DFT results

GGA-PBE gives lonsdaleite (C) (P63/mmc) (-0.8% biaxial strain in the (0001) plane) a cell volume per atom of 5.6 Å³ per atom. In experiments on unstrained C (P63/mmc), the volume is 5.66 Å³/atom (diffraction).